In experiments on bulk ZnSe (wurtzite, P63mc), the band gap is 2.8 eV. When the (10-10) surface plane of wurtzite ZnSe in No. 186 (film 13.8 angstroms in thickness) is calculated with HSE06@PBE, the computed minimum direct energy gap is 2.645 eV.
In experiments on Bi2Se3 (R-3m), the band gap is 0.27 eV (tetradymite, 298 K). When alpha-Bi₂Se₃ is calculated with rSCAN, the computed minimum direct energy gap is 0.587 eV.
In experiments on Sb2S3 (Pnma), the smallest direct gap is 1.72 eV (single crystal, optical absorption). We ran r2SCAN+D3(BJ) on Sb2S3 in R-3m and found that its computed minimum direct energy gap is 0.541 eV.
We ran PBE on the (010) surface plane of Os₂P₂NCl in No. 7 (film 5.6 angstroms in thickness) (remark: doubtful: the gap is so narrow that the bands may be crossed or inverted) and found that its computed minimum direct energy gap is 0.549 eV.
When the (010) surface of Ca2Ge in Pnma (7.2 Å film) is calculated with HSE06, the computed minimum direct energy gap is 0.399 eV.
When the (101) surface of Bi2O2Se in I4/mmm (11.0 Å film) is calculated with PBE, the computed minimum direct energy gap is 1.441 eV.
In the lab, bulk GaSe (P63/mmc) shows a smallest direct gap of 1.97 eV (powder, diffuse reflectance). When a sheet of beta-GaSe in No. 194 (2-layer) is calculated with HSE06+D3(BJ), the computed minimum direct energy gap is 2.426 eV.
We ran HSE06@PBE on ZrHfO₄ in No. 59 and found that its computed minimum direct energy gap is 6.281 eV.
We ran HSE06@PBE on the (110) surface of SnSSe in Imma (5.3 Å film) and found that its computed minimum direct energy gap is 1.877 eV.
We ran PBEsol on GeBi₂SeTe₃ in No. 160 and found that its computed minimum direct energy gap is 0.309 eV.
We ran PBEsol on the (11-20) surface plane of GeSi₃C₃Sn in No. 160 (film 6.7 angstroms in thickness) and found that its computed minimum direct energy gap is 0.471 eV.
We ran HSEsol on Cs2LiVS4 in Fddd and found that its computed minimum direct energy gap is 2.578 eV.
Measurements on bulk GaP (sphalerite, F-43m) find a smallest direct gap of 2.9 eV. We ran HSE06@PBE on the (110) surface plane of GaP (film 11.6 angstroms in thickness) and found that its computed minimum direct energy gap is 2.441 eV.
When a sheet of Bi₂Sb₂S₃Te₃ in No. 8 (1 monolayer) is calculated with PBE+D3(BJ), the computed minimum direct energy gap is 1.151 eV.
We ran HSE06@PBE on the (100) surface of TlGaTe2 in I4/mcm (4.2 Å film) and found that its computed minimum direct energy gap is 1.293 eV.
When a (11-20) film of Al₂CTe (with a thickness of about 7 Å, orientation given in the ordered crystal's own axes) is calculated with PBE, the computed minimum direct energy gap is 0.914 eV.
As measured, bulk KCl (NaCl structure, Fm-3m) has a band gap of 8.48 eV. We ran PBE on the (110) surface plane of B2 KCl in No. 221 (film 10.8 angstroms in thickness) and found that its computed minimum direct energy gap is 4.211 eV.
Experiment gives bulk Ga0.5In0.5As (alloy, F-43m) a band gap of 0.81 eV. We ran PBEsol on the (11-20) surface plane of CuPt-ordered GaInAs₂ (film 8.3 angstroms in thickness) and found that its computed minimum direct energy gap is 1.030 eV.
When a (001) film of TiO₂ (t ≈ 9 Å, outermost O atoms replaced with S) is calculated with LDA, the computed minimum direct energy gap is 0.639 eV.
When GaN (P63mc) is measured, the band gap is 3.39 eV (2H, direct). We ran LDA on GaN and found that its computed minimum direct energy gap is 2.047 eV.
When the (11-20) surface plane of Al₂NP in No. 160 (film 6.9 angstroms in thickness) is calculated with PBE+D3, the computed minimum direct energy gap is 1.397 eV.
In the lab, bulk KO3Cl (P21/m) shows a band gap of 8.0 eV (reflection and photoemission yield spectra). We ran HSE06@PBE on the (100) surface plane of KO₃Cl in No. 62 (film 6.9 angstroms in thickness) and found that its computed minimum direct energy gap is 6.957 eV.
We ran rev-vdW-DF2 on HSnPO3 in Cc and found that its computed minimum direct energy gap is 3.587 eV.
When Na₂LiGaAs₂ in No. 64 is calculated with PBEsol, the computed minimum direct energy gap is 0.595 eV.
As measured, bulk Ta2O5 (Amm2) has a band gap of 4.0 eV (powder, diffuse reflectance). When the (010) surface of Ta2O5 in Pmmn (6.5 Å film) is calculated with PBE, the computed minimum direct energy gap is 2.966 eV.
We ran rev-vdW-DF2 on a sheet of Sn₂Ge₆S₃Se₅ in No. 6 (2-layer) and found that its computed minimum direct energy gap is 0.940 eV.
When a (101) film of Bi₂O₂Te (~8 Å thick, indexed on the ordered crystal's axes, outermost Bi replaced by Sb) is calculated with HSEsol, the computed minimum direct energy gap is 1.611 eV.
We ran HSE06@PBE on AsPS3 in P21/c and found that its computed minimum direct energy gap is 2.870 eV.
As measured, InGaZnO4 (R-3m) has a band gap of 3.5 eV (single crystal). When InGaZnO₄ in No. 160 is calculated with PBE, the computed minimum direct energy gap is 1.269 eV.
We ran HSE06@PBE on a (001) film of ZnF₂ (t ≈ 8 Å, outermost Zn atoms replaced with Cd) and found that its computed minimum direct energy gap is 5.415 eV.
As measured, bulk BAs (F-43m) has a smallest direct gap of 4.12 eV (298 K, ellipsometry). When a sheet of BAs in No. 42 (2-layer) is calculated with PBE (remark: doubtful: the cell's symmetry or starting geometry may have kept it from a lower structure), the computed minimum direct energy gap is 0.634 eV.
When the (110) surface plane of antifluorite K₂PtCl₆ in No. 225 (film 13.7 angstroms in thickness) is calculated with PBE0@PBE, the computed minimum direct energy gap is 3.941 eV.